Simulation summary

Compound & Symmetry & experiment & Functional & Remark & Maximum zone-center phonon frequency (no LO-TO splitting) [1/cm] \\
\hline
wurtzite InP & P63mc & InP (F-43m): highest zone-centre phonon 304 cm⁻¹ (at room temperature, by Raman scattering, on a single crystal) & PET-OMat-S+D3(BJ) (machine-learned potential) & without LO-TO splitting & 327 \\